* orthorhombic CsF<sub>4</sub>Mn (space group Pbam): r2SCAN+U (remark: the magnetic order is undecided) largest atomic moment 3.29 μB, magnetisation 0.46 T, lead of parallel spins over the best other order 0.0 meV per magnetic atom [lab value: CsF4Mn (P4/n): ordered moment 4 μB (for Mn, 2.2 K, neutron powder diffraction)]
* orthorhombic Cs<sub>2</sub>HgPt (space group Cmcm): r²SCAN formation energy -0.16 eV per atom
* monoclinic Mn<sub>3</sub>O<sub>10</sub>S<sub>2</sub> (space group P2<sub>1</sub>/c): r²SCAN volume 12.0 Å³ per atom
* trigonal TlLu2AsS2 (space group P-3m1): rev-vdW-DF2 formation energy -1.51 eV per atom
* LiCo4O8 (space group F-43m): r²SCAN largest atomic moment 0.49 μB, magnetisation 0.28 T, size of the spin polarisation at Fermi level 100 %, lead of parallel spins over the best other order 17 meV per magnetic atom
* RbNaTe (space group Pbca): r²SCAN net magnetic moment 0.00 μB per atom
* monoclinic Cl<sub>6</sub>O<sub>4</sub>S<sub>3</sub> (space group C2): r2SCAN+D4 density 2.17 g/cm³, energy above competing phases 162 meV/atom
* monoclinic Br<sub>5</sub>F<sub>2</sub>Fe<sub>3</sub> (space group C2/m): PET-OMat, harmonic, on a structure that the potential relaxed and DFT didn't lowest optical phonon at Γ (negative if imaginary) by a learned potential -464 cm⁻¹, highest phonon at Γ without the LO shift by a learned potential 769 cm⁻¹
* BaSr2Ca4Hg (space group P4/mmm): r²SCAN formation energy -0.13 eV per atom
* tetragonal LiRbS (space group P4/nmm): r2SCAN+rVV10 density 2.99 g/cm³, energy above competing phases -43 meV/atom, cohesive energy 3.25 eV/atom
* Na3ScBr6 (space group P-31c): GGA-PBE formation energy -1.65 eV per atom
* LuC (space group Pm-3m): r²SCAN formation energy 0.84 eV per atom
* 3R-AgGaO<sub>2</sub>: HSE computed band gap 2.02 eV [lab value: band gap 2.4 eV (α)]
* La3In (space group Pmmn): r²SCAN formation energy -0.37 eV per atom
* trigonal Au<sub>3</sub>RbS<sub>2</sub> (space group P-3m1): r2SCAN+rVV10 volume 26.4 Å³ per atom
* tetragonal GeMgP<sub>2</sub> (space group P4<sub>1</sub>2<sub>1</sub>2): HSE computed least direct gap 2.32 eV [lab value: GeMgP2 (sphalerite, F-43m): band gap 2.0 eV]